| Formula | Symmetry | System | Method | Remark | Result | experiment |
|---|---|---|---|---|---|---|
| UAsS | I4/mmm | (100) facet, 5.7 Å thin film | LDA | - | calculated energy band gap 0.0 eV | bulk UAsS (P4/nmm): band gap 0 eV (a metal, no gap) |
| ZrSnS3Se | Cm | neutral Se vacancy, 36-atom cell, from the pure elements | MACE-MPA-0+D3(BJ) (machine-learned potential) | - | formation energy 1.2 eV | - |
| Ta₆GaSb | Pm3̄ | substitutional Sc on the Ta site (Sc_Ta), 1/24 substitution | PBEsol | - | substitutional energy 0.1 eV | - |
| CaZrP₂O₈ | C2/m | - | r²SCAN | - | unit-cell parameter a 8.199 Å; unit-cell edge length b 5.350 Å; lattice parameter c 7.200 Å; mass density 3.378 g cm⁻³; average distance from each atom to its closest neighbor 1.638 Å; angle between the a and c axes of the conventional cell 90.39 degrees | - |
| HfTa₂Nb₂C₅ | R3̄m | substitutional Ti on the Ta site (Ti_Ta), 1/8 substitution | SevenNet-l3i5 (machine-learned potential) | - | substitutional energy -0.9 eV | - |
| AlB₅N₆ | C2 | (100) facet, 7.9 Å thin film | HSE06 | - | ionisation energy 7.7 eV | - |
| Ba₃CaNi | R3̄m | - | HSE06 | - | density of electronic states g(E) within roughly 0.4 eV on either side of the Fermi level 0.670 states/eV per atom | - |
| Mg₃HfIn₄ | C2/m | substitutional Sn on the In site (Sn_In), 1/16 substitution | HSE06 | - | substitutional energy 0.0 eV | - |
| Mn₂GaGe | I4mm | (110) facet, 3.8 Å thin film | PBEsol | doubtful | magnetization M 0.2 μB/atom | - |
| HfTiFe₂Ir₂Ga₂ | P4̄m2 | substitutional Si on the Ga site (Si_Ga) (site 1 of 2), 1/8 substitution | r²SCAN | doubtful | total magnetic moment per cell 0.463 μB; largest local magnetic moment (spin contribution) 1.193 μB | - |
| gamma-germanium nitride | - | - | PET-MAD-S 1.6 (machine-learned potential) | - | Vickers hardness HV from an empirical formula 25.64 GPa; isotropic aggregate VP 8.360 km s⁻¹; polycrystalline transverse sound velocity 5.078 km s⁻¹; Debye temperature derived from elastic moduli 778.8 K | Vickers hardness 28 GPa (γ, spinel) |
| PbCdSTe | R3m | - | PET-OMat-S (machine-learned potential) | - | elastic stiffness constant C44 14.73 GPa; ν_VRH 0.355; isotropic aggregate VP 3.071 km s⁻¹; polycrystalline transverse sound velocity 1.456 km s⁻¹; Debye temperature derived from elastic moduli 161.2 K | - |
| CaIrO3-type magnesium metagermanate | - | substitutional Ag on the Mg site (Ag_Mg), 1/6 substitution | r²SCAN | - | substitutional energy 6.9 eV | - |
| Fe3Ge2 | R-3m | (10-11) surface, 4.2 Å film | PBEsol | - | magnetization M 1.0 μB/atom | - |
| In₂S₂Se | R3̄m | atomically thin sheet, 2L | r²SCAN+D4 | doubtful: the cells may differ in a second way, such as a distortion that only some of them made, so their differences needn't come from the stated change | ionisation energy 6.7 eV | - |
| HfPd5Cu2 | C2/m | neutral Cu vacancy, 32-atom cell, from the pure elements | optPBE-vdW | doubtful: it includes the strain energy of another functional's geometry | formation energy 0.8 eV | - |